Calculated properties

Within PBE+D3(BJ), a neutral Ag-on-Au antisite (Ag_Au) (site 1 of 2) in LiAgAu₂I₈ in P1̄ (24-atom supercell) is found to have a mean radial shift ⟨Δr⟩ of the defect's first neighbours (negative if inward) of 0.047 Å and a greatest distance moved by any host atom of 0.096 Å.
The neutral Nb vacancy (V_Nb) in NbMoC₂ in P3̄m1 (relative to the pure elements, supercell of 36 atoms) was studied in rev-vdW-DF2 (remark: doubtful: it includes the strain energy of another functional's geometry), where its E_form equals 4.7 eV.
The (0001) surface of ilmenite-type ZnTiO3 in R-3 (18.8 Å film) was studied in PBE, where its electron affinity χ equals 3.3 eV.
Na substituting for Zr in HfZr3 in P63/mmc (16.7% Na) was studied in WC, where its N(E) within ~0.4 eV of E_F equals 1.118 states/eV per atom.
VGe₂Sb in R3m was studied in PBE (remark: doubtful: it includes the strain energy of another functional's geometry), where its formation enthalpy equals 0.2 eV atom⁻¹.
Within PBE, a neutral H interstitial (Hᵢ) in Fe₂S₃ in R3̄c (iron-rich, 30 atoms/cell) is found to have an E_form of 0.7 eV.
A two-dimensional structure of Sn₃GeSSe₇ in Pm (1L) was studied in PBE+D3(BJ), where its avg. NN distance r_NN equals 2.629 Å, its distance between the outermost atomic planes equals 3.334 Å, its lattice parameter a equals 3.755 Å and its lattice parameter b equals 12.97 Å.
Within PBEsol, As substituting for Sn in SnC in Pnnm (6.25% As) is found to have a lattice parameter a of 5.862 Å, a lattice parameter b of 6.207 Å, a cell parameter along the c axis of 3.519 Å, a mean dopant–neighbour distance over the 3 closest atoms of 2.092 Å and a change in average atomic volume of -1.249 %.
BaSrZr₂O₆ in I4̄2m was studied in PBE, where its lattice parameter a equals 5.888 Å, its cell parameter along the c axis equals 8.454 Å, its ρ equals 5.703 g/cm3, its avg. NN distance r_NN equals 2.237 Å and its smallest interatomic separation equals 2.114 Å.
Within PBE+D3(BJ), a sheet of In6Se5S in Cm (2 layers) (remark: doubtful) is found to have an electron affinity χ of 4.7 eV.
Within PBE, a film with its surfaces parallel to the (101̄1) planes of LiNbO₃ (≈9 Å thick, O → Se substitution at the outermost O sites) is found to have an IP of 6.6 eV.
The neutral C vacancy (V_C) (next to 6 Ta) in Ta₂NbC₃ in P3̄m1 (relative to the pure elements, supercell of 24 atoms) was studied in optB88-vdW (remark: doubtful: it includes the strain energy of another functional's geometry), where its E_form equals 1.1 eV.
orthorhombic CaH₂ was studied in PBE, where its volume per atom equals 12 Å^3/atom. When CaH2 (Pnma) is measured, the volume is 11.98 Å³/atom (diffraction).
The (010) face of ordered Hf₀.₅Zr₀.₅O₂ in Pmmn (8.9-Å-thick slab) was studied in PBEsol, where its electron affinity χ equals 2.1 eV.
Within PBE, the (112̄0) face of Ni₂Cu₅ in R3̄m (5.1-Å-thick slab) is found to have a workfunction of 4.4 eV.
WTaSe₄ in P6̄m2 was studied in rev-vdW-DF2, where its lattice parameter a equals 3.376 Å and its cell parameter along the c axis equals 12.97 Å.
Within PBEsol, CoAgAl₂ in P4/mmm is found to have a wavenumber of the lowest-lying optical phonon at the Brillouin zone centre (negative if imaginary) of 90.99 cm⁻¹.
Na₃Cl₂Br in P6̄m2 was studied in PBE+D3(BJ), where its orientationally averaged effective hole mass (harmonic average) equals 1.150 m₀.
Within PBE, a sheet of PtS2 in P-3m1 (4 layers) is found to have an electron affinity χ of 4.8 eV.
The (0001) face of α-quartz-type CO₂ (7.7-Å-thick slab) was studied in PBE, where its calculated bandgap energy equals 5.4 eV.
Within PET-OMAD-S (machine-learned potential), a neutral Al-on-Rh antisite (Al_Rh) in Ru₃RhAl₄ in Im3̄m (relative to the pure elements, supercell of 32 atoms) is found to have an E_form of 1.3 eV.
Within rSCAN, Ti₂TaNbRu₄ in P4/mmm (remark: doubtful) is found to have a N(E) within ~0.4 eV of E_F of 0.757 states/eV per atom.
Within TPSS, Y₃ScGaInN₆ in Cm (remark: doubtful: it includes the strain energy of another functional's geometry) is found to have a formation enthalpy of -1.2 eV atom⁻¹.
The (110) face of cubic BSb (5.6-Å-thick slab) was studied in PBE, where its calculated bandgap energy equals 0.0 eV.